Computed values

Compound	Symmetry	Case	measured	Functional	Theoretical band gap [eV]
SiTi	Fm-3m	-	SiTi (Pnma): band gap 0 eV (metallic, no gap)	GGA-PBE	0.00
Ta2VRu3Si3	Amm2	-	-	GGA-PBEsol	0.00
Ru4NiSi10 (ruthenium nickel silicide)	I4/m	at the lattice parameters of Co4NiSi10	-	LDA (VWN)	0.00
Ti-Zr-Zn compound TiZr2Zn	R-3m	-	-	GGA-PBE	0.00
Pb3SnTi2O9 (lead tin titanium oxide)	Pmm2	-	-	GGA-PBE	1.86
Ag3Br2Cl2Cu	R-3m	at 4 gigapascals	-	PBE0	2.52
TiVSi4 (titanium vanadium silicide)	Amm2	(001) plane strained biaxially by +1.2%	-	GGA-PBE	0.00
GaO6SbSr2	P4/mbm	-	GaO6SbSr2 (B-site ordered tetragonal double perovskite, I4/m): band gap 3.83 eV (powder, 300 K, diffuse reflectance)	HSE06@PBE	2.38
La2YLuO6 (lanthanum yttrium lutetium oxide)	P3m1	uniaxial [0001] strain of -0.5%	-	GGA-PBE	4.04
Co2IN	P-4m2	-	-	HSE	0.00
Ba2PbBi2	Cmc21	-	-	r2SCAN+D3(BJ)	0.29
AgLiTa2O6 (silver lithium tantalum oxide)	Cmmm	at 6 gigapascals	-	HSE06@PBE	3.33
CdSn5S6	Pm	-1.5% biaxial strain in the (010) plane	-	HSEsol	1.00
Mg2SSe	P3m1	at 6 GPa	-	GW (G0W0@LDA)	4.40
BaPbTi2O6 (barium lead titanium oxide)	Fm-3m	-	-	r²SCAN	2.24
RuCo	Pm	-	-	AM05	0.00